Al2O3 (R3m), -3% biaxial strain in the (0001) plane; PET-OMAD-S (machine-learned potential); V/N 8.7 Å^3/atom [experiment: unstrained Al2O3 (R-3c): volume = 8.49 Å³/atom (diffraction)]